First-principles data

hexagonal Pd$_{2}$Si (palladium silicide) (P6$_{3}$/mmc) | vdW-DF | average DOS within approximately ±0.2 eV of the Fermi level: 0.435 states/eV per atom
hexagonal WSe$_{2}$ (tungsten diselenide) (P-6m2), 2 GPa | HSEsol | computed smallest direct gap: 1.987 eV; vs measured: WSe2 (P63/mmc) at ambient pressure: smallest direct gap 1.62 eV (spectroscopic ellipsometry)
trigonal Ru$_{6}$Rh$_{4}$CuNi (P3m1) | HISS | average DOS within approximately ±0.4 eV of the Fermi level: 0.769 states/eV per atom
Ag4CuAuNb2Te8 (I-4m2) | GGA-PBEsol (remark: doubtful) | effective mass of electrons: 1.01 m0
rhombohedral Hf$_{5}$C$_{4}$O (R-3m) | GGA-PBEsol | C$_{33}$: 428.8 GPa | C$_{44}$: 160.4 GPa | Voigt-Reuss-Hill Poisson ratio ν$_{VRH}$: 0.217 | longitudinal sound velocity v$_{l}$ (polycrystalline): 5.911 km s⁻¹ | transverse elastic wave velocity in the polycrystal: 3.555 km s⁻¹ | Debye temperature (elastic): 509.0 K
Nb2Ti3V4 (P-3m1) | HSE06 hybrid DFT | ΔH$_{f}$: 0.05 eV/atom
tetragonal BaMn$_{2}$Ge$_{2}$ (I4/mmm), magnetic moments reversed on every other (100) plane | PBEsol+SOC | average DOS within approximately ±0.4 eV of the Fermi level: 0.665 states/eV per atom | largest on-site spin moment: 2.917 μ_B | largest absolute orbital contribution to an atom's magnetic moment: 0.007 μ_B | energy relative to the FM-initialized state: 15.10 meV per Mn atom; vs measured: BaMn2Ge2 (I4/mmm): ordered moment 3.66 μB (for Mn, 2 K, neutron powder diffraction)
tetragonal WRh$_{2}$Ga (I4/mmm) | MACE-MPA-0 (machine-learned potential) | incompressibility: 260 GPa